DFT results

HSE06 gives a sheet of InSbTeSe2 (remark: doubtful) an electron affinity of 4.8 eV. PBE gives the (11-20) surface of SiGe [P-6m2] (9.8 Å film, hydrogen-capped) an electron affinity of 3.3 eV. PBE gives the (110) face of cubic SrH2 [Fm-3m] (10.4-Å-thick slab) an electron affinity of 1.8 eV. PBE predicts that the (100) face of orthorhombic TiSiO4 [Cmmm] (9.4-Å-thick slab) has an electron affinity of 6.7 eV. HSE06 gives the (100) face of orthorhombic In3PAsSb [Imm2] (8.7-Å-thick slab) an electron affinity of 3.8 eV. In the lab, AlN (P63mc) shows an electron affinity of 1.9 eV. PBEsol gives the (10-10) face of wurtzite AlN [P6_3mc] (16.2-Å-thick slab) an electron affinity of 2.9 eV. Experimentally, SnS2 (2H polytype, hexagonal layered, P-3m1) has an electron affinity of 4.16 eV (single crystal, (001) face, 300 K, IPES and XPS secondary electron cut-off). HSE06@PBE predicts that the (001) surface of SnS2 [Fd-3m] (10.5 Å film) has an electron affinity of 4.8 eV. Experimentally, InN (P63mc) has an electron affinity of 5.7 eV. PBEsol predicts that the (110) face of zinc-blende InN (3.5-Å-thick slab) has an electron affinity of 4.3 eV. rev-vdW-DF2 gives a sheet of rhombohedral GeSiO3 [R-3] (number of layers: 1) an electron affinity of 1.8 eV. r²SCAN predicts that the (111) face of cubic Mg3P2 [Pn-3m] (13.9-Å-thick slab) has an electron affinity of 2.6 eV. Experiment gives TiO2 (rutile, P42/mnm) an electron affinity of 3.9 eV (approximate). PBEsol predicts that the (001) face of rutile TiO2 [P4_2/mnm] (5.9-Å-thick slab) has an electron affinity of 4.1 eV. HSE06 predicts that the (11-20) face of trigonal Ga2AsSb [P3m1] (8.5-Å-thick slab) has an electron affinity of 3.6 eV.